Benchmark for Be3Al2Si6O18 (P6/mcc)

Longitudinal speed of sound. In the lab it is 10.308 km/s (beryl, single crystal, 298 K, sample of density 2.698 g/cm3, Hill average from single-crystal elastic constants, ultrasonic pulse) and 10.168 km/s (beryl, single crystal, 298 K, sample of density 2.724 g/cm3, Hill average from single-crystal elastic constants, ultrasonic pulse). Calculations give 10.5 km/s with r2SCAN.

Thermal expansion at 300 K. Measurements give 1 10⁻⁶/K (beryl), 3 10⁻⁶/K (beryl), 2 10⁻⁶/K (beryl) and 0.7 10⁻⁶/K (300 K, X-ray cell parameters of Morosin). Calculations give 0.3 10⁻⁶/K with r²SCAN, quasi-harmonic to first order and 0.3 10⁻⁶/K with r2SCAN.

Lattice constant a. Measurements give 9.21 Å (beryl, alkali-free natural beryl), 9.215 Å (beryl, 298 K, X-ray diffraction), 9.188 Å (beryl) and 9.23 Å (beryl). Calculations give 9.268 Å with PBE+D3, 9.281 Å with rev-vdW-DF2, 9.305 Å with PBE, 9.256 Å with B3LYP, 9.215 Å with r2SCAN, 9.356 Å with revPBE, 9.276 Å with revPBE+D3, 9.213 Å with PBE0, 9.286 Å with optB88-vdW, 9.214 Å with HSE06, 9.376 Å with vdW-DF2, 9.209 Å with MS2, 9.239 Å with PBEsol and 9.157 Å with LDA.